Computed values

Task: estimate the DFT-PBEsol result for Ti2SC (P63/mmc).
Answer: volume per atom 12 Å^3/atom
As measured, it has a volume of 12.49 Å³/atom (diffraction).